First-principles data

crystal & space group & case & method & remark & result & experiment \\
\hline
cubic NbN & - & constrained to the HfN lattice & DFT (LDA) & - & electronic DOS in a window of about ±0.2 eV centered on the Fermi energy 0.528 states/eV per atom & - \\
Hf2ZrTiO8 & P-42m & -1.6% uniaxial strain along [100] & DFT-PBE & - & theoretical band gap 3.31 eV & - \\
TaV$_{2}$C$_{3}$ & P-6m2 & - & DFT (r2SCAN) & - & electronic DOS in a window of about ±0.4 eV centered on the Fermi energy 0.541 states/eV per atom & - \\
ReSSe & R3m & - & rev-vdW-DF2 & - & electronic DOS in a window of about ±0.2 eV centered on the Fermi energy 0.726 states/eV per atom; mean Fermi velocity ⟨v$_{F}$⟩ 3.341 10⁵ m/s & - \\
TaCuAl2 & I4/mmm & - & PET-OMAD-S (machine-learned potential) & - & volume per atom 15.1 Å³ per atom & - \\
HfGeO$_{4}$ & P2/c & - & DFT (LDA) & doubtful: it includes the strain energy of another functional's geometry & E$_{f}$ -2.82 eV per atom & - \\
MnSiSb$_{2}$ & P3m1 & under biaxial strain of -1.5% in the (0001) plane & DFT (LDA) & - & theoretical band gap 0.00 eV & - \\
MnFe$_{2}$CoNi$_{8}$ & Pmm2 & - & PET-OMat-S (machine-learned potential) & - & volume per atom 11.1 Å³ per atom & - \\
Au$_{2}$Zn & Fd-3m & - & DFT-PBE & - & theoretical band gap 0.00 eV & - \\
SnGeSi$_{2}$O$_{8}$ & Pmmm & uniaxial [010] strain of +1.6% & rSCAN & - & hole conductivity effective mass (directional harmonic mean) 1.463 mₑ; E(ε) − E(0) 3.417 meV atom⁻¹; uniaxial tensile stress (negative in compression) 7.738 GPa & - \\
Mg$_{4}$ZnO$_{5}$ & Immm & constrained to the Mg$_{4}$CdO$_{5}$ lattice & PBE+D3 & - & theoretical band gap 2.76 eV & - \\
Hf2N & P42/mnm & at 4 GPa & LAK & - & electronic DOS in a window of about ±0.2 eV centered on the Fermi energy 0.381 states/eV per atom & - \\
La$_{2}$Mn$_{3}$AuSi$_{4}$ & P-4m2 & under biaxial strain of +0.5% in the (001) plane & DFT (LDA) & - & volume per atom 16.8 Å³ per atom & - \\
NaCuSe & P4/nmm & uniaxial [110] strain of +2.4% & DFT-PBEsol & without LO-TO splitting & top zone-centre optical mode 202 cm-1 & - \\
Y$_{2}$O$_{3}$ & P6/mmm & - & DFT-PBE & - & density 4.004 g cm⁻³; average nearest-neighbour interatomic distance 2.298 Å; lattice constant a 5.952 Å; c-axis lattice parameter 3.053 Å; average Y-site bond length (6 nearest neighbors) 2.298 Å & Y2O3 (cubic, Ia-3): density = 5.03 g/cm³ (theoretical density) \\
FePt$_{3}$ & P4/mmm & uniaxial [001] strain of +0.8% & DFT-PBEsol & - & electronic DOS in a window of about ±0.4 eV centered on the Fermi energy 0.954 states/eV per atom; maximum spin magnetic moment on a single atom 3.226 μ_B; E(ε) − E(0) 0.544 meV atom⁻¹; uniaxial tensile stress (negative in compression) 1.631 GPa & unstrained FePt3 (Pm-3m): ordered moment = 3.3 μB (for Fe) \\
MgCu4O5 & R3m & - & MACE-MPA-0 (machine-learned potential) & - & incompressibility 128 GPa & - \\
2H-WTe$_{2}$ & - & - & DFT-PBE & - & hole conductivity effective mass (directional harmonic mean) 0.474 mₑ & - \\
Ba$_{2}$BiTaO$_{6}$ & R-3 & under biaxial strain of -1% in the (0001) plane & PBE0@PBE & - & theoretical band gap 4.46 eV & Ba2BiTaO6 (R-3): band gap = 3.2 eV (film, 40 nm, optical absorption) \\
Mo3ReS8 & Pmm2 & - & r²SCAN+D3(BJ) & - & lattice constant a 3.163 Å; cell length b 12.28 Å; c-axis lattice parameter 5.501 Å; density 5.676 g cm⁻³; average nearest-neighbour interatomic distance 2.390 Å; shortest center-to-vertex distance in the Mo coordination polyhedron 2.394 Å & - \\
SnGeS$_{2}$ & Pmc2$_{1}$ & - & HSE06@PBE & - & theoretical E$_{g}$ (direct) 1.787 eV & - \\
HgZn3O4 & P3m1 & - & MACE-MPA-0 (machine-learned potential) & without LO-TO splitting & top zone-centre optical mode 544 cm-1 & - \\
CoNiGeSi & P2$_{1}$ & - & DFT-PBE & - & DOS at E$_{F}$ 0.487 states/eV per atom & - \\
NiO & R-3m & +2.4% uniaxial strain along [0001], other dimensions held & MACE-MPA-0 (machine-learned potential) & - & E(ε) − E(0) 6.361 meV atom⁻¹; uniaxial tensile stress (negative in compression) 8.960 GPa & - \\
Sr$_{2}$ZrPbO$_{6}$ & P4/mmm & - & MACE-MPA-0 (machine-learned potential) & without LO-TO splitting & top zone-centre optical mode 701 cm-1 & - \\
WNb$_{3}$ & P2/m & - & PET-OMat-S (machine-learned potential) & - & E$_{f}$ 0.00 eV per atom & - \\
MnFeSb & P4/nmm & constrained to the MnFeAs lattice & DFT-PBE & - & average nearest-neighbour interatomic distance 2.457 Å; average Sb-site bond length (9 nearest neighbors) 2.594 Å & - \\
NiCr$_{2}$O$_{4}$ & Fd-3m & - & BLYP & - & magnetic moment 0.57 Bohr magnetons per atom & saturation moment per atom = 0.0471 μB (spinel) \\
Co$_{2}$AgAl$_{2}$ & I4/mmm & - & DFT-PBE & doubtful & c-axis lattice parameter 16.61 Å & - \\
normal spinel Mg$_{2}$TiO$_{4}$ & Fd-3m & - & DFT (r2SCAN) & - & volume per atom 10.5 Å³ per atom & - \\
L12 LaPb$_{3}$ & - & under biaxial strain of +2% in the (001) plane & r²SCAN+SOC & - & electronic DOS in a window of about ±0.2 eV centered on the Fermi energy 0.652 states/eV per atom; mean in-plane normal stress in the tension-positive convention 0.989 GPa & - \\
cubic perovskite BaNbO3 & Pm-3m & -0.75% uniaxial strain along [110] & CHGNet 0.3.0 (machine-learned potential) & - & volume per atom 14.3 Å³ per atom & unstrained BaNbO3 (Pm-3m): volume = 13.18 Å³/atom (diffraction) \\